DFT results

| compound | symmetry | case | theory | modulus of rigidity [GPa] | elastic modulus (E) [GPa] | measured |
|---|---|---|---|---|---|---|
| Sn$_2$Mg$_6$Ge | P$\bar{3}$m1 | - | r²SCAN | 39.3 | 93 | - |
| TaTiO$_4$ | Cmmm | spin-restricted | GGA-PBE | 96 | 250 | - |
| Ni$_3$CoLi$_2$Ge$_2$ | P$\bar{4}$m2 | - | r²SCAN | 70 | 181 | - |
| Ga$_2$Ir$_2$K | I4/mmm | - | r²SCAN | 39 | 100 | - |
| ZnNi$_2$Sc | Fm$\bar{3}$m | - | r²SCAN | 30 | 83 | - |
| AlCrO2 | R-3m | - | r2SCAN+U | 98 | 249 | - |
| CsBSe$_3$ | P2$_1$/c | - | r2SCAN+rVV10 | 9 | 23 | - |
| InNaCl$_2$F$_2$ | P2/c | - | r2SCAN+rVV10 | 12 | 33 | - |
| Al$_2$MnTc | Fm$\bar{3}$m | - | r²SCAN | 89 | 225 | - |
| GaIn$_5$Mg$_2$ | P4mm | - | GGA-PBE | 7 | 21 | - |
| InHfPt$_2$ | P6$_3$/mmc | - | r²SCAN | 49.2 | 135 | - |
| Au$_2$Pd$_6$B | P$\bar{3}$m1 | - | r²SCAN | 47 | 130 | - |
| Be$_3$Fe | I4/mmm | - | r²SCAN | 145 | 317 | - |
| SnMgY | I4/mmm | - | r²SCAN | 42.4 | 103 | - |
| SnIrPa | F$\bar{4}$3m | - | r2SCAN+rVV10 | 54.3 | 146 | - |
| thortveitite-type Sc$_2$Si$_2$O$_7$ | - | - | r²SCAN | 78 | 204 | Young's modulus 229 GPa (beta (type C), ceramic, 300 K, nanoindentation) |
| Mo$_2$BC | Cmcm | - | r²SCAN | 196 | 491 | Young's modulus 460 GPa (orthorhombic) |
| AlB2-type VB2 | P6/mmm | - | r²SCAN | 256.3 | 597 | Young's modulus 510 GPa |
| OsCo$_3$YB$_4$ | Pc | - | r²SCAN | 119 | 305 | - |
| ZnPtGd | Pnma | - | GGA-PBE | 27 | 74 | - |
| Ni$_5$Li$_3$Si$_2$ | R$\bar{3}$m | - | r²SCAN | 78 | 198 | - |
| BaZn$_3$V$_2$O$_{10}$H$_2$ | R$\bar{3}$m | - | r²SCAN | 39 | 103 | - |
| LuPtAuIn | F-43m | - | GGA-PBE | 24.9 | 69 | - |
| Rh3AlC | Pm-3m | - | r²SCAN | 95 | 253 | - |